With SCAN, we obtain for tetragonal Fe2Ca3O5Cl2 (space group I4/mmm) a net magnetization of 0.8 μB per atom. Calculations on orthorhombic Au5PtRhFe (space group Pmm2) with DFT-PBEsol yield a net magnetization of 0.5 μB per atom. Calculations on VPd3 (space group Pm-3m) (+4.5% uniaxial strain along [001], other dimensions held) with DFT (LDA) yield a net magnetization of 0.3 μB per atom. With PBEsol+SOC, we obtain for rhombohedral TaInCr2O6 (space group R3) a net magnetization of 0.2 μB per atom. Calculations on Ir3Co4Rh (space group P4mm) with HLE17 yield a net magnetization of 1.1 μB per atom. With DFT (LDA), we obtain for trigonal PtSn2VSe8 (space group P-3m1) a net magnetization of 0.1 μB per atom. Calculations on rhombohedral CrFrTe2 (space group R-3m) (fixed FrCrSe2 cell) with DFT-PBEsol yield a net magnetization of 0.7 μB per atom. Calculations on CuCo7 (space group P-6m2) with BEEF-vdW yield a net magnetization of 1.4 μB per atom. Calculations on orthorhombic MnMg3O4 (space group Cmmm) with r²SCAN+rVV10 yield a net magnetization of 0.0 μB per atom. With DFT-r2SCAN, we obtain for tetragonal AlCo4Ni3 (space group P4/mmm) a net magnetization of 1.1 μB per atom. Calculations on monoclinic PtNiLa2O6 (space group C2/m) (ferromagnetic alignment) with LMBJ yield a net magnetization of 0.2 μB per atom. With r²SCAN+rVV10, we obtain for monoclinic VZrTiTe6 (space group Cm) a net magnetization of 0.2 μB per atom. With optB86b-vdW, we obtain for tetragonal Cu4MnS5 (space group I-4) a net magnetization of 0.2 μB per atom. Calculations on cubic VSr2GeO6 (space group Fm-3m) with DFT-r2SCAN yield a net magnetization of 0.1 μB per atom. With rev-vdW-DF2+SOC, we obtain for tetragonal FeMnSe2 (space group P-4m2) a net magnetization of 0.7 μB per atom. Calculations on orthorhombic Pt5Co3 (space group Cmmm) ((100)-layered antiferromagnetic order) with DFT-PBEsol yield a net magnetization of 0.0 μB per atom. With DFT (LDA), we obtain for C20H16Br4FeS8Se8 (space group P-1) (-0.8% biaxial strain in the (010) plane) a net magnetization of 0.1 μB per atom. Calculations on tetragonal Fe2MgB2 (space group I4/mmm) with DFT-HSE06 (remark: not the ground state) yield a net magnetization of 0.9 μB per atom. With GAM, we obtain for orthorhombic PtCoMnV (space group Pmmm) (remark: doubtful) a net magnetization of 0.7 μB per atom. Calculations on hexagonal Ni7Pt (space group P-6m2) ((0001) in-plane biaxial strain of +2.4%) with MS-B86bl yield a net magnetization of 0.7 μB per atom. Calculations on hexagonal H4CoNBr3 (space group P63) with DFT-r2SCAN yield a net magnetization of 0.3 μB per atom. With r²SCAN+SOC, we obtain for cubic MnRb3H6 (space group Fm-3m) a net magnetization of 0.2 μB per atom. With PBEsol+SOC, we obtain for hexagonal MnSe (space group P63/mmc) (remark: not the ground state) a net magnetization of 1.9 μB per atom. With DFT-HSE06, we obtain for ZrCuAl (space group Imma) a net magnetization of 0.4 μB per atom. With DFT-PBEsol, we obtain for tetragonal NpSi3 (space group P4/mmm) ((001) in-plane biaxial strain of +1.6%) a net magnetization of 0.0 μB per atom. With PBEsol+SOC, we obtain for BaCuSO6 (space group P312) a net magnetization of 0.1 μB per atom. With rSCAN, we obtain for TiCrIrZn (space group F-43m) (-2% uniaxial strain along [001]) a net magnetization of 0.7 μB per atom. With DFT-HSE06, we obtain for trigonal AgOsTaO6 (space group P312) ((0001) in-plane biaxial strain of +1%) a net magnetization of 0.2 μB per atom. With DFT-HSE06, we obtain for orthorhombic PtCo (space group Pnma) a net magnetization of 1.3 μB per atom. Experiment gives PtCo (CuAu type, P4/mmm) a saturation moment per atom of 1 μB (0 K, ordered state). With DFT-HSE06, we obtain for rhombohedral MnSr2Br6 (space group R-3) a net magnetization of 0.6 μB per atom. Calculations on rokühnite (H4FeO2Cl2) (under uniaxial strain of +3% in the [001] direction) with B3LYP yield a net magnetization of 0.4 μB per atom. As measured, unstrained H4FeO2Cl2 (C2/m) has a saturation moment per atom of 0.4722 μB (in a saturating field, 4 K, static-field magnetization). Calculations on rhombohedral Ni3Pt4 (space group R3) ((0001)-layered antiferromagnetic order) with TM yield a net magnetization of 0.0 μB per atom.